Calculated properties

According to SevenNet-l3i5 (machine-learned potential), Mg14SiSb in Amm2, No. 38 has a volume of 22.5 Å³ per atom.

At the HSE06@PBE level, SnWO5 in Pm, No. 6 (-3.6% uniaxial strain parallel to [001]) shows a calculated band gap of 2.43 eV.

At the PBEsol level, Hg2SeTe in P2 shows a bulk modulus of 32 GPa.

According to PBE, Rb3BrI2 in P-3m1, No. 164 has a density of 3.315 g/cm³, a mean distance to the nearest neighbour of 3.641 Å, a lattice constant a of 5.178 Å, a lattice constant c of 12.73 Å and a mean distance from the Rb site to its 6 nearest neighbours of 3.667 Å.

According to PBEsol, cubic double perovskite Ba2FeMoO6 has a volume of 13.0 Å³ per atom. Experimentally, it has a volume of 13.13 Å³/atom (diffraction).

At the GW (G₀W₀@PBE) level, K3ClI2 in P-3m1, No. 164 (+2.4% isotropic strain within the (11-20) plane) shows a calculated band gap of 5.88 eV.

At the rev-vdW-DF2 level, WMoS2Te2 in P3m1, No. 156 (ε = +1.6% along [1-100], all other strain components zero) shows a calculated smallest direct gap of 1.190 eV.

According to PBEsol, FeNiB2 in Pmc2_1, No. 26 has a volume of 7.7 Å³ per atom.

According to PBEsol, Re3Co5 in Pmm2, No. 25 has an energy of formation of 0.07 eV per atom.

According to PBE, K2Br3 in R-3c, No. 167 (at a pressure of 2 GPa) (remark: doubtful) has a density of states within about 0.2 eV of the Fermi level of 0.820 states/eV per atom.

According to revPBE, InAlSb2 in P-4m2, No. 115 has a bulk modulus of 41 GPa.

According to PET-OMAD-S+D3(BJ) (machine-learned potential), Sr2HfZrO6 in Fm-3m (at 15 GPa) has a volume of 12.7 Å³ per atom.

According to PBE, InAlAsSb in Pmm2, No. 25 (-0.5% isotropic strain within the (001) plane) (remark: without LO-TO splitting) has a top optical phonon of 320 cm⁻¹.

According to PBE, SrC2-I has an elastic constant C11 of 83.13 GPa, an elastic constant C12 of 27.55 GPa, an elastic constant C13 of 16.40 GPa, an elastic constant C33 of 177.2 GPa and an elastic constant C44 of -3.17 GPa.

According to PBE, Mo2AsP in P-6m2, No. 187 (in the Ta2AsP lattice) has a calculated band gap of 0.00 eV.

At the r2SCAN level, AlIn3N4 in Pm-3m, No. 221 shows a shear modulus (Hill average) of 120.3 GPa, a Young's modulus (Hill average) of 300.9 GPa, an elastic constant C11 of 309.8 GPa, an elastic constant C12 of 147.2 GPa and an elastic constant C44 of 156.4 GPa.